crystal; symmetry; case; method; remark; result; expt.
Sc5In2N7; C2/m; Hf replacing Sc (Hf_Sc) (site 1 of 3), on 1 of 10 sublattice sites; DFT-r2SCAN; -; "a-axis length 10.64 Å; unit cell dimension b 3.231 Å; unit cell dimension c 9.676 Å; ⟨dNN⟩ (dopant site, 6-fold coordination) 2.218 Å; volumetric strain based on volume per atom 0.098 %"; -
LiAgAl2Se4; I-4; Cd substituting for Ag, 1 in 4; PBEsol+D3(BJ)+U; -; "calculated max. energy gap near EF 1.644 eV; calculated highest occupied to lowest unoccupied eigenvalue gap 0.000 eV"; -
Mg2CdO3; Cc; neutral vacant O site (Va_O) (site 1 of 3), 36-atom host supercell; DD-r2SCANH; -; "calculated max. energy gap near EF 3.567 eV; calculated highest occupied to lowest unoccupied eigenvalue gap 3.567 eV"; -
wurtzite CdTe; -; (10-10)-oriented surface, slab thickness = 15.8 Å; PBE0@PBE; -; calculated lowest direct bandgap 2.464 eV; CdTe (P63mc): band gap 1.47 eV (film, UV-Vis absorption)
Hf2Sn2S5Se3; P3m1; Cl substituting for S (site 4 of 5), 1 in 15; HSE06+D3(BJ); doubtful; calculated max. energy gap near EF 0.967 eV; -
Ge3Si7C2; Cm; N substituting for C (next to 2 Ge and 2 Si), 1 in 6; GFN1-xTB (tight binding); doubtful: this method may have relaxed the cell to another structure than the given one; DOS within ~0.4 eV of EF 0.203 states/eV per atom; -
ferroelectric LiTaO3; R3c; In substituting for Ta, 1 in 8; DFT-PBEsol; -; "calculated max. energy gap near EF 3.461 eV; calculated highest occupied to lowest unoccupied eigenvalue gap 0.091 eV"; undoped LiTaO3 (R3c): band gap 4.7 eV
TiTa2WN4; P3m1; (11-20) surface, 4.3 Å film; r2SCAN+D3(BJ)+SOC; -; WF 4.20 eV; -
NbWMo; C2/m; (110)-oriented surface, slab thickness = 7.8 Å; HISS+SOC; -; WF 4.02 eV; -
Zr2IrPt3Si4; P-4m2; neutral native Si interstitial (Si_i), 40-atom cell, chemical potentials of the pure elements; DFT-HSE06; doubtful: it includes the strain energy of another functional's geometry; formation enthalpy 3.68 eV; -
Heusler Co2MnGa; Fm-3m; Cu substituting for Mn, 1 in 8; MACE-MPA-0 (machine-learned potential); -; substitutional energy 0.87 eV; -
MgCu2SiS4; I-42m; -; MS1; -; calculated lowest direct bandgap 2.211 eV; MgCu2SiS4 (Pmn21): band gap 3.2 eV (powder, UV/Vis/NIR diffuse reflectance)